First-principles data

We ran MACE-MPA-0 (machine-learned potential) on Ge2SnSiO8 (P1) and found that its V/N is 18.1 Å^3/atom. We ran TPSS on Mg4HfN4 (P-43m) and found that its V/N is 13.2 Å^3/atom. When C2HgTi2 (No. 99) (uniaxial strain ε = +0.75% along [110]) is calculated with PBE, the V/N is 17.3 Å^3/atom. We ran MACE-MPA-0+D3(BJ) (machine-learned potential) on SSeSn (No. 11) (biaxially strained by -0.8% in the (100) plane) and found that its V/N is 23.6 Å^3/atom. When InLi2Sb (No. 123) (biaxially strained by +0.8% in the (001) plane) is calculated with PBEsol (remark: doubtful: the k-mesh, or the interpolation on it, may be too coarse), the V/N is 20.0 Å^3/atom. When zinc blende GeSi is calculated with PBE, the V/N is 22.4 Å^3/atom. We ran AM05 on rutile-type F2Ni (remark: doubtful) and found that its V/N is 10.7 Å^3/atom. When it is measured, the volume is 11.11 Å³/atom (diffraction). When zinc blende OZn (biaxially strained by +2% in the (111) plane) is calculated with RPBE, the V/N is 13.2 Å^3/atom. Experimentally, unstrained OZn (P63mc) has a volume of 11.90 Å³/atom (293 K, diffraction). We ran LAK on rock salt NV and found that its V/N is 8.9 Å^3/atom. Experiment gives it a volume of 8.79 Å³/atom (diffraction). We ran PBEsol on NbO5Ta (No. 10) (biaxially strained by +1% in the (100) plane) and found that its V/N is 12.4 Å^3/atom. We ran rigid-ion Morse (force field) on Al2BaO6Zr (No. 123) (at 5 GPa) and found that its V/N is 10.3 Å^3/atom. When Ga2La (No. 191) is calculated with revPBE, the V/N is 24.9 Å^3/atom. Experimentally, it has a volume of 23.71 Å³/atom (diffraction). We ran PBEsol on Cd2SSe (R-3m) and found that its V/N is 21.1 Å^3/atom. When K2NbO6Ta (No. 160) (biaxially strained by -2.25% in the (0001) plane) is calculated with LDA, the V/N is 12.0 Å^3/atom. We ran PBE on CMo2N3Ta2 (No. 156) and found that its V/N is 10.7 Å^3/atom. When AlInN2 (No. 31) (at 4.5 GPa) is calculated with MACE-MPA-0 (machine-learned potential), the V/N is 12.6 Å^3/atom. We ran RPBE+D3 on Ag3Bi2S6Sb (No. 164) and found that its V/N is 22.2 Å^3/atom. We ran rigid-ion Morse (force field) on A-type Gd2O3 (biaxially strained by +1% in the (0001) plane) and found that its V/N is 15.0 Å^3/atom. Experiment gives unstrained Gd2O3 (Ia-3) a volume of 15.70 Å³/atom (diffraction). We ran GFN1-xTB (tight binding) on MoNbS2Se2 (No. 156) and found that its V/N is 17.6 Å^3/atom. When AsGa3PSb (No. 156) is calculated with LDA, the V/N is 23.2 Å^3/atom. When Ga3InN4 (No. 115) is calculated with GFN1-xTB (tight binding), the V/N is 13.9 Å^3/atom. When ThCr2Si2-type SrPd2Sb2 (I4/mmm) (-0.75% biaxial strain in the (001) plane) is calculated with PBEsol, the V/N is 23.0 Å^3/atom. We ran r2SCAN on FeB-type LaSi and found that its V/N is 25.8 Å^3/atom. As measured, it has a volume of 25.16 Å³/atom (diffraction). We ran PBE on O2Si (No. 70) and found that its V/N is 14.0 Å^3/atom. In the lab, O2Si (P3221) shows a volume of 12.56 Å³/atom (298 K, diffraction).